r²SCAN predicts that VN (vanadium nitride) (Fm-3m, no. 225) has a bulk elastic modulus of 338 GPa. Measurements on VN (Fm-3m) find a bulk modulus of 267.7 GPa (film, from elastic constants measured by line-focus acoustic microscopy).

HSE06@PBE gives ordered GaP0.5As0.5 (Cm, no. 8) (+3% uniaxial strain along [100], other dimensions held) a computed direct gap E_g,dir of 1.540 eV. In the lab, GaP0.5As0.5 (alloy, F-43m) shows a smallest direct gap of 2.04 eV (polycrystal, 1e+17 carriers per cm³, 300 K, electroreflectance).